Simulation summary

PbI2 (Pmmn) by a fit to the RPA's screening (on r2SCAN's bands) -> screening wave vector 1.09 Å⁻¹
BAs-based alloy (BP fraction: 25%, dopant: Be, doping level: 10^18.78/cm³, growth temp.: 900 °C, anion share: 0) by VASP (PBEsol) (remark: an upper limit) -> compensating charge density (log10 of the value in cm⁻³) 12
ScOF (Fdd2), (120) slab by r²SCAN -> surface energy per unit area 1.19 J/m²
ThLa3N4 (R-3m), (01-18) slab by PBE -> vacuum work function 1.62 eV
Bi2KRbO6 (R3) by r²SCAN -> ΔH_f -1.27 eV atom⁻¹
OsTh (Pm-3m) by PBE -> ΔH_f -0.09 eV atom⁻¹
Hf2N2Po (P63/mmc) by r2SCAN+rVV10 -> ΔH_f -1.54 eV atom⁻¹
Sb2O5 (C2/c) by r²SCAN -> computed bandgap energy 1.36 eV [lab value: Sb2O5 (phase not stated): band gap 3.0 eV (anodic passive film on the metal)]
Mo7WN12 (Cm), (112) slab by r²SCAN -> surface energy per unit area 2.50 J/m²
VCsB2O6 (Pmn21) by HSE06 -> computed bandgap energy 4.07 eV
SnSe-based alloy (SnS fraction: 10%, dopant: Na, doping level: 10^19.6/cm³, growth temp.: 650 °C, anion share: 1) by our DFT code (r2SCAN) -> log₁₀ of the free-hole density n_h in cm⁻³ 20.34, compensating charge density (log10 of the value in cm⁻³) 15.4, solute supersaturation Δμ -0.288 eV
Al3BPN3 (P3m1) by r²SCAN -> mass per unit volume 3.13 g/cm3, energy above the convex hull of competing phases 104 meV/atom, E_coh 5.58 eV atom⁻¹
Gd2Ru5B4 (Fmmm) by r²SCAN -> net spin moment 1.21 Bohr magnetons per atom
Ni2LaGe2 (I4/mmm) by r2SCAN+rVV10 -> net spin moment 0.00 Bohr magnetons per atom
Ru: the Ru(0001) surface with 1 F and 2 Ru added, structure 84b867 by our DFT code (PBEsol) -> energy relative to the starting structure 0.31 eV
Ir3Se8 (R-3) by r²SCAN -> mass per unit volume 9.22 g/cm3, energy above the convex hull of competing phases -14 meV/atom, E_coh 4.14 eV atom⁻¹, DOS at E_F 0.38 per eV per atom
SmPdCu4 (R3m) by r²SCAN -> mass per unit volume 9.28 g/cm3, energy above the convex hull of competing phases 39 meV/atom, DOS at E_F 0.53 per eV per atom
GaAs, doped with 10^17.6 cm⁻³ Zn, grown at 500 °C with anion share 1 by VASP (PBEsol) -> log₁₀ of the free-hole density n_h in cm⁻³ 17.55, acceptor energy level 0.0212 eV, compensating charge density (log10 of the value in cm⁻³) 14.28, solute supersaturation Δμ -0.776 eV
ZnPt3 (P2/m), (10-1) slab by r²SCAN -> surface energy per unit area 1.57 J/m²
In2NiHo (Cmcm), (010) slab by learned potential, on a structure that it relaxed and DFT didn't -> carbon adatom adsorption energy E_ad predicted by an ML potential on its own relaxed structure 2.44 eV, CH3 adsorption energy from relaxation with a machine-learned potential 0.53 eV, ΔE_C* − ΔE_CH3* (ML potential, structure optimized with the same potential) 1.91 eV
TiC on 3 nm HfO2 and 0.7 nm SiO2, oxygen plane with 3 vacant, contact plane with 4 vacant, second plane with 2 O by PBEsol -> work of separation W_sep 9.42 J/m²
PdZrP (Pnma) by r²SCAN -> cell volume per atom 15.9 Å^3/atom
Cu4Zr3Si6 (I4/mmm) by r²SCAN -> cell volume per atom 14.9 Å^3/atom [lab value: volume 15.17 Å³/atom (diffraction)]
B2SeS (P2/m) by HSE06 -> computed bandgap energy 2.67 eV